DFT results

PBEsol run on MgAu2GeS2Se2 in C2 (remark: without LO-TO splitting) finished: highest optical phonon frequency at Γ = 373 cm⁻¹
MACE-MPA-0 (machine-learned potential) run on YGe3 in Cmcm, (010) biaxial strain, ε = +0.8% finished: atomic volume = 21.3 Å3/atom
r2SCAN run on Sc2S2Te in Immm finished: unit cell dimension a = 3.914 angstrom, lattice constant b = 5.092 angstrom, c-axis length = 12.63 angstrom, crystallographic density Dx = 3.715 g/cc, average nearest-neighbor distance = 2.637 angstrom
HSE12 run on SnGe2 in P-3m1 finished: computed bandgap energy = 0.00 eV
rSCAN run on Lu3Zr in Pm-3m, with the lattice vectors of Sc3Zr finished: electronic density of states near the Fermi level (within about 0.2 eV) = 1.154 states/eV per atom, average Fermi velocity = 2.900 10⁵ m/s
PBEsol run on Ta2Mn in I4/mcm finished: electronic density of states near the Fermi level (within about 0.4 eV) = 1.245 states/eV per atom, near-EF spin polarization = 1.47 %, G_Hill = 44.82 GPa, E_Hill = 126.0 GPa, stiffness matrix element C11 = 291.1 GPa, stiffness matrix element C12 = 201.7 GPa
LDA run on CsKNa2Te2 in P-3m1 finished: formation energy from the elements = -1.03 eV atom⁻¹
PBEsol run on BaSrMg4 in Imm2 finished: ρ(300 K) = 42.7 μΩ cm
r2SCAN run on CuMg2As2O8 in P-1 finished: formation energy from the elements = -1.86 eV atom⁻¹
HSE06 run on Pt2CuAl2 in P3m1, on the lattice of Ni2CuAl2 finished: computed bandgap energy = 0.00 eV
HSE06 run on SrMgZn2Ge2 in P-3m1, -2.4% equibiaxial strain in (0001), other strain components zero finished: computed bandgap energy = 0.00 eV
r2SCAN run on Sn5SSe3Te in R3m, +1.5% axial strain along [0001] at fixed cross-section (remark: doubtful: a control may not isolate what it is meant to, or may not be quite as described; without LO-TO splitting) finished: highest optical phonon frequency at Γ = 206 cm⁻¹
HSE06 run on elemental silicon-III finished: atomic volume = 18.1 Å3/atom; vs experimental value: volume 18.26 Å³/atom (diffraction)
r2SCAN run on FeRh3Al2 in P4/mmm, under uniaxial strain of +3% in the [100] direction (remark: without LO-TO splitting) finished: highest optical phonon frequency at Γ = 368 cm⁻¹
rVV10 run on PtNiTe4 in P2/m finished: atomic volume = 25.3 Å3/atom
HSE12 run on Li2ZrF6 in P-31m finished: computed bandgap energy = 9.71 eV